First-principles data

At the DFT (LDA) level, TaNb₂CN₂ (No. 5) ((100) in-plane biaxial strain of +1.2%) shows a mean atomic volume of 11 Å³/atom. According to DFT-PBE, ScGaAl₂N₄ (No. 8) (under uniaxial strain of -3% in the [010] direction) has a mean atomic volume of 12 Å³/atom. At the DFT-PBE level, ZrTa5C6 (P-3m1) (-3% biaxial strain in the (0001) plane) shows a mean atomic volume of 11 Å³/atom. According to MACE-MPA-0 (machine-learned potential), In₃AlO₆ (No. 146) has a mean atomic volume of 12 Å³/atom. At the rev-vdW-DF2 level, Sn4C3Ge (P63mc) shows a mean atomic volume of 19 Å³/atom. According to PET-OMat-S (machine-learned potential), CoCu (C2/m) (R-3m order) has a mean atomic volume of 11 Å³/atom. At the PET-OMat-S (machine-learned potential) level, Y₂MnAlO₆ (No. 148) shows a mean atomic volume of 11 Å³/atom. According to rev-vdW-DF2, InSb (under uniaxial strain of -1.2% in the [111] direction) has a mean atomic volume of 36 Å³/atom. Experiment gives unstrained InSb (F-43m) a volume of 33.98 Å³/atom (diffraction).